Simulation summary

DFT-HSE06 gives Mg2Ge2Sb3As in C2 a volume of 29.5 Å³/atom.
DFT-PBEsol gives Mg2La3Ag in P4/mmm a volume of 28.6 Å³/atom.
GAM predicts that Mg3Zr2TaZn3Sn3 in P-1 has a volume of 19.3 Å³/atom.
DFT-r2SCAN predicts that ScTiIr in Pnma has a volume of 18.1 Å³/atom.
MACE-MPA-0 (machine-learned potential) gives Ti2ZnSn in I4/mmm a volume of 17.2 Å³/atom.
SevenNet-0 (machine-learned potential) predicts that LuY2Co9 in R-3m has a volume of 14.4 Å³/atom.
DFT-PBEsol predicts that Co4Pt3Pd2Ni in P4/mmm has a volume of 12.8 Å³/atom.
DFT-HSE06 gives Zn2ZrF8 in C2/m a volume of 13.1 Å³/atom.
DFT-r2SCAN predicts that CoNi3Cu6 in C2 has a volume of 11.1 Å³/atom.
PET-OMat-S (machine-learned potential) predicts that Mn6Fe3Co2Ge in Cmmm has a volume of 11.7 Å³/atom.
DFT-HSE06 gives Co5GaC2 in Immm (remark: not the ground state; doubtful) a volume of 10.1 Å³/atom.
EAM (force field) predicts that Co2NiPt7Pd2 in I4mm has a volume of 13.9 Å³/atom.
r2SCAN+SOC gives Sc4BBi2 in I4/mmm a volume of 22.9 Å³/atom.
DFT-r2SCAN gives TiNb10 in C2/m a volume of 17.9 Å³/atom.
DFT-HSE06 gives InGaF6 in R-3 a volume of 14.0 Å³/atom.
DFT-HSE06 gives Cs2SnBrClI2 in C2/m a volume of 45.7 Å³/atom.
PET-OMat-S (machine-learned potential) gives V2CuAu3 in Pm a volume of 15.5 Å³/atom.
DFT-PBEsol predicts that Cd4O2TeSe in I-4 has a volume of 22.4 Å³/atom.
DFT-PBEsol predicts that AgAu5 in P-1 has a volume of 16.9 Å³/atom.
rigid-ion Morse (force field) predicts that BaSnO3 in R-3 has a volume of 16.2 Å³/atom. In the lab, BaSnO3 (Pm-3m) shows a volume of 13.87 Å³/atom (diffraction).
DFT-PBEsol gives BaLaAu4 in P6/mmm a volume of 25.5 Å³/atom.
DFT-PBEsol gives Pd5Sn in R32 a volume of 15.3 Å³/atom.
PET-OMat-S+D3(BJ) (machine-learned potential) predicts that ScGaIn2N4 in Pm has a volume of 14.3 Å³/atom.
MACE-MPA-0 (machine-learned potential) predicts that Zr2Ir6B in Fm-3m has a volume of 14.9 Å³/atom.